Computed values

[HSE06+D3(BJ)] Ga3In5Se7Te [#6], neutral vacant selenium site (VSe) (site 3 of 7), supercell of 32 atoms: computed largest gap near E_F = 0.938 eV, computed electronic gap between occupied and empty levels = 0.938 eV
[PBEsol] Ti2PdN [P63/mmc], (11-20) surface, 7.4 Å film: workfunction = 3.6 eV
[SCAN+rVV10] Mg2TiZr(110) surface [#99], 8.4 Å thick (remark: doubtful: it includes the strain energy of another functional's geometry): surface energy γ = 1.5 J/m2
[WC] InGa2AsSb2 [Imm2], Si substituting for As, 20% Si: computed electronic gap between occupied and empty levels = 0.000 eV
[HSE06] Nb5Ta3(110) surface [#123], 11.6 Å thick: workfunction = 4.7 eV
[MACE-MPA-0 (machine-learned potential)] NiIrCu12 [P-1]: transverse acoustic velocity v_T in polycrystalline form = 2.296 km s⁻¹, Debye temperature from elastic constants = 333.8 K
[mBEEF] SbSc(11-20) surface [#194], 6.1 Å thick (remark: doubtful: it includes the strain energy of another functional's geometry): surface energy γ = 1.1 J/m2
[r2SCAN] AuSb5Ti10 [#5], neutral vacant antimony site (VSb) (next to 10 Ti), supercell of 32 atoms: average displacement of first-nearest-neighbor atoms away from the defect site = -0.113 Å, greatest distance moved by any host atom = 0.356 Å
[r2SCAN] Al4Ga2N3P3 [#8], neutral phosphorus-on-gallium antisite (PGa) (4-fold site), supercell of 24 atoms: computed largest gap near E_F = 0.338 eV, computed electronic gap between occupied and empty levels = 0.338 eV
[TASK] NaNpCO5 [Pmn21]: maximum local spin moment = 2.288 Bohr magnetons
[PBEsol] zinc-blende ClCu: volume per atom = 18 Å³ per atom [measured: volume = 19.90 Å³/atom (diffraction)]
[HSE12] Ga3In9SbSe11 [#143], distant dopant pair: computed largest gap near E_F = 0.252 eV, computed electronic gap between occupied and empty levels = 0.000 eV